{"formula": "NiNb intermetallic", "sg": "Pm-3m, no. 221", "xc": "MACE-MPA-0 (machine-learned potential)", "remark": "without LO-TO splitting", "highest-frequency Γ mode without LO–TO splitting [1/cm]": 127}
{"formula": "BaCdSeTe", "sg": "R3m", "xc": "HSE06", "E_form [eV per atom]": -1.3}
{"formula": "BaCuZn2", "sg": "Cmcm", "case": "+3% biaxial strain in the (100) plane, other dimensions held", "xc": "PBEsol", "remark": "doubtful: the average over energy may be far from the value at the Fermi level itself, and can even change the other way", "density of states within about 0.2 eV of the Fermi energy [states/eV per atom]": 0.485}
{"formula": "hafnium titanium vanadium oxide (HfTi2VO8)", "sg": "C222, no. 21", "case": "+1.6% biaxial strain in the (100) plane", "xc": "HSE06", "magnetization M [μ_B/atom]": 0.1}
{"formula": "greenockite (CdS)", "case": "+1.5% shear strain between [0001] and [11-20]", "xc": "sX-LDA", "calculated band gap [eV]": 1.7, "measured": "unstrained CdS (P63mc): band gap = 2.42 eV"}
{"formula": "YSc4Ni5 intermetallic", "sg": "P4/mmm, no. 123", "xc": "MACE-MPA-0 (machine-learned potential)", "minimum optical phonon frequency ω_min at the Γ point (imaginary modes negative) [1/cm]": 49.38}
{"formula": "double perovskite LiLa2NbO6", "xc": "HSE06", "calculated band gap [eV]": 5.1}
{"formula": "Ag2PtI3Br", "sg": "Amm2, no. 38", "xc": "SCAN", "V/N [A^3/atom]": 31}
{"formula": "hafnium niobium fluoride (HfNbF6)", "sg": "Fm-3m, no. 225", "xc": "r2SCAN", "remark": "doubtful: a missing or small moment may come from starting with too little spin, or none", "density of states within about 0.2 eV of the Fermi energy [states/eV per atom]": 1.345, "C11 [GPa]": 240.9, "C12 [GPa]": 22.01, "C44 [GPa]": -3.03}
{"formula": "ErP", "sg": "Fm-3m", "case": "+2.4% biaxial strain in the (110) plane", "xc": "WC", "remark": "not the ground state; doubtful: the run may have ended in a false, metastable or unconverged electronic or spin state", "density of states within about 0.2 eV of the Fermi energy [states/eV per atom]": 8.460, "avg. Fermi velocity v_F [10⁵ m/s]": 0.353, "electron spin polarization in an energy window around E_F [%]": -95.98, "largest local magnetic moment (spin contribution) [μ_B]": 2.666, "measured": "unstrained ErP (Fm-3m): ordered moment = 5.7 μB (powder, for Er, neutron diffraction)"}
{"formula": "ZnSb2Te", "sg": "R3m, no. 160", "xc": "PBEsol+D3", "V/N [A^3/atom]": 29}
{"formula": "CdZn4S2Se3", "sg": "Imm2, no. 44", "xc": "HSE06", "cell length a [Å]": 3.999, "unit cell dimension b [Å]": 4.015, "length of lattice vector c [Å]": 28.53, "calculated density [g/cm³]": 4.894, "average nearest-neighbor distance [Å]": 2.428, "shortest center-to-vertex distance in the Se coordination polyhedron [Å]": 2.460}
{"formula": "barium strontium iron oxide (Ba2SrFe3O9)", "sg": "P-3m1, no. 164", "case": "+2.25% shear strain between [11-20] and [1-100]", "xc": "PBEsol", "calculated band gap [eV]": 0.0}
{"formula": "potassium tantalum niobium oxide (K2TaNbO6)", "sg": "Fm-3m, no. 225", "xc": "DD-r2SCANH", "calculated direct band gap [eV]": 3.705}
{"formula": "wurtzite AlN", "sg": "P63mc, no. 186", "case": "+1.5% shear strain between [1-100] and [11-20]", "xc": "HSEsol", "effective mass of electrons [m_0]": 0.30}
{"formula": "yttrium indium nitride (YInN2)", "sg": "C2/m, no. 12", "xc": "SevenNet-l3i5+D3(BJ) (machine-learned potential)", "E_form [eV per atom]": -0.9}